DFT results

When TiMo2NiSi4 (Pm) (-1% uniaxial strain along [100]) is calculated with SevenNet-0 (machine-learned potential) (remark: doubtful: it relaxed to a cell whose proportions differ from the given one's by over 8%), the volume is 13.7 Å³/atom.
When MnCo2Fe3 (P-3m1) (+1% (0001) biaxial strain) is calculated with MEAM (force field), the volume is 11.9 Å³/atom.
We ran PBE on BaRu2P2 (I4/mmm) and found that its volume is 20.1 Å³/atom.
We ran MACE-MPA-0 (machine-learned potential) on Al2Ga3P2As3 (R3m) and found that its volume is 22.3 Å³/atom.
We ran optB88-vdW on PbZnSe2 (P-6m2) and found that its volume is 32.3 Å³/atom.
When cubic GeSe is calculated with PBEsol, the volume is 21.4 Å³/atom. As measured, GeSe (Pnma) has a volume of 22.57 Å³/atom (diffraction).
We ran LDA on CuNaO (I4/mmm) (+2% (001) biaxial strain) and found that its volume is 14.6 Å³/atom. When unstrained CuNaO (I4/mmm) is measured, the volume is 15.27 Å³/atom (diffraction).
When SiC (P-6m2) is calculated with non-SCC DFTB (tight binding), the volume is 11.6 Å³/atom. Measurements on SiC (R3m) find a volume of 10.35 Å³/atom (diffraction).
When Hg2STe (P3m1) (+1% axial strain in the [0001] direction) is calculated with PBEsol, the volume is 30.0 Å³/atom.
We ran PBEsol on BaAl4 (I4/mmm) (+1.5% uniaxial strain along [001]) and found that its volume is 23.0 Å³/atom.
We ran PBE on yuanjiangite (SnAu) (+1% axial strain in the [1-100] direction) and found that its volume is 23.9 Å³/atom. Experimentally, unstrained SnAu (P63/mmc) has a volume of 22.35 Å³/atom (diffraction).
We ran PBE on InCsOS (Pmm2) and found that its volume is 27.9 Å³/atom.
We ran MACE-MPA-0 (machine-learned potential) on Ni2Hf2GeSi (Pmn21) and found that its volume is 15.2 Å³/atom.
When BiSbTe3 (Pmc21) is calculated with MACE-MPA-0 (machine-learned potential), the volume is 37.1 Å³/atom.
We ran LDA on CdSnS3 (R3m) (-3% uniaxial strain along [1-100]) and found that its volume is 20.4 Å³/atom.
When LaSiGeNbO8 (I-4m2) is calculated with r2SCAN, the volume is 12.2 Å³/atom.
When W3NbSi4 (Pmm2) is calculated with PET-OMAD-S (machine-learned potential), the volume is 14.9 Å³/atom.
When Ti3Zr3C4 (P3m1) is calculated with PBEsol, the volume is 13.8 Å³/atom.
When SnTiSr2O6 (I4/m) (-1.6% axial strain in the [100] direction) is calculated with MACE-MPA-0 (machine-learned potential), the volume is 12.8 Å³/atom.
We ran PBEsol on shandite In2Co3S2 and found that its volume is 15.1 Å³/atom. Experiment gives In2Co3S2 (R-3m) a volume of 15.93 Å³/atom (diffraction).
When MgO (Fm-3m) (-1.6% axial strain in the [111] direction) is calculated with r2SCAN, the volume is 9.1 Å³/atom. Experiment gives unstrained MgO (Fm-3m) a volume of 9.28 Å³/atom (77 K, diffraction).
We ran PBE on KAuF4 (I4/mcm) and found that its volume is 18.6 Å³/atom. Measurements on it find a volume of 17.01 Å³/atom (diffraction).
When simple cubic Ge is calculated with PET-OMat-S (machine-learned potential), the volume is 19.7 Å³/atom. In experiments on Ge (Fd-3m), the volume is 22.63 Å³/atom (diffraction).
We ran PET-OMat-S (machine-learned potential) on Ge5SnN8 (Pm) (-1% (100) biaxial strain) and found that its volume is 13.2 Å³/atom.
We ran r2SCAN on Ni2Pd2GeSi3 (Pm) (+0.75% (010) biaxial strain) and found that its volume is 13.8 Å³/atom.
When AlSb (Cmcm) (-3% axial strain in the [010] direction) is calculated with PET-OMat-S (machine-learned potential), the volume is 24.0 Å³/atom. Experiment gives unstrained AlSb (F-43m) a volume of 28.86 Å³/atom (diffraction).
We ran PBEsol on calcite-type VBO3 (R-3c) (+1% biaxial strain in the (0001) plane) and found that its volume is 8.8 Å³/atom. In experiments on unstrained VBO3 (R-3c), the volume is 8.64 Å³/atom (diffraction).
We ran r2SCAN on CrF3 (R-3c) (+3.6% biaxial strain in the (0001) plane) and found that its volume is 12.1 Å³/atom.
When ZnMgO2 (R-3m) is calculated with rigid-ion Morse (force field), the volume is 9.3 Å³/atom.
We ran GFN1-xTB (tight binding) on Ga2InN3 (Cm) and found that its volume is 14.2 Å³/atom.
We ran LDA on scheelite WCaO4 and found that its volume is 12.2 Å³/atom. When it is measured, the volume is 13.03 Å³/atom (diffraction).
When Sn2SeTe (R-3m) is calculated with LDA, the volume is 28.0 Å³/atom.